Simulation summary

orthorhombic Sn4PbSi3 (Pmm2) / GFN1-xTB (tight binding) / mean atomic volume: 29.6 Å³/atom
rhombohedral In5AlN6 (R3), -2.4% biaxial strain parallel to (0001) / GFN1-xTB (tight binding) / mean atomic volume: 16.0 Å³/atom
CdS (P63/mmc) / r2SCAN / mean atomic volume: 20.7 Å³/atom; vs expt.: CdS (F-43m): volume 24.81 Å³/atom (diffraction)
orthorhombic WTiO4 (Pnc2) / PET-OMAD-S (machine-learned potential) / mean atomic volume: 10.7 Å³/atom
rhombohedral Zn2HfSnO6 (R3), external pressure of 4 GPa / PBEsol / mean atomic volume: 11.1 Å³/atom
trigonal W3Mo5N8 (P-3m1), -3% [1-100] uniaxial strain / r2SCAN / mean atomic volume: 9.9 Å³/atom
Co3O4 (Fd-3m), +1.5% biaxial strain in the (001) plane / PBE (remark: doubtful) / mean atomic volume: 9.3 Å³/atom; vs expt.: unstrained Co3O4 (Fd-3m): volume 9.43 Å³/atom (301 K, diffraction)
LaYF6 (P2/m) / SCAN / mean atomic volume: 16.0 Å³/atom
dhcp aluminum, relaxed from P63/mmc / revPBE+D3(BJ) / mean atomic volume: 15.1 Å³/atom; vs expt.: Al (Fm-3m): volume 16.60 Å³/atom (diffraction)
hexagonal W2SSe3 (P-6m2) / GFN1-xTB (tight binding) / mean atomic volume: 18.3 Å³/atom
monoclinic SiGe5P8 (Pm) / PBE / mean atomic volume: 23.3 Å³/atom
Al2PAs (R3m), -0.5% biaxial strain in the (0001) plane / PET-MAD-S 1.6 (machine-learned potential) / mean atomic volume: 21.5 Å³/atom
orthorhombic CdHg2Te3 (Imm2) / MACE-MPA-0 (machine-learned potential) / mean atomic volume: 36.9 Å³/atom
orthorhombic W3MoS8 (Imm2), -1% biaxial strain parallel to (010) / PBE+D3(BJ) / mean atomic volume: 17.1 Å³/atom
orthorhombic PbHg4S5 (Imm2) / PET-OMat-S (machine-learned potential) / mean atomic volume: 28.7 Å³/atom
monoclinic HfZr2N3 (P2_1/m) / WC / mean atomic volume: 11.8 Å³/atom
monoclinic GeSi3C4 (Cm) / PET-MAD-S 1.6 (machine-learned potential) / mean atomic volume: 10.8 Å³/atom
ZrSi2 (Cmcm) / r2SCAN / mean atomic volume: 16.8 Å³/atom; vs expt.: volume 16.71 Å³/atom (diffraction)
alpha-manganese(II) telluride (P6_3/mmc) / PBE / mean atomic volume: 23.6 Å³/atom; vs expt.: volume 25.70 Å³/atom (300 K, diffraction)
CuO (P42/mmc), +0.75% biaxial strain in the (001) plane / PET-OMAD-S (machine-learned potential) / mean atomic volume: 10.8 Å³/atom; vs expt.: unstrained CuO (C2/c): volume 9.85 Å³/atom (diffraction)
monoclinic cadmium germanium arsenide (Cm) / PBEsol / mean atomic volume: 25.7 Å³/atom
cubic CdMnFe4O8 (F-43m) / PBE+U / mean atomic volume: 11.9 Å³/atom
Sc3Ta3Al2N2 (Amm2), +3% uniaxial strain along [100] / MACE-MPA-0 (machine-learned potential) / mean atomic volume: 16.0 Å³/atom
tetragonal KNi2Se2 (I4/mmm), +2% biaxial strain parallel to (001) / PET-MAD-S 1.6 (machine-learned potential) / mean atomic volume: 20.3 Å³/atom; vs expt.: unstrained KNi2Se2 (I4/mmm): volume 20.49 Å³/atom (diffraction)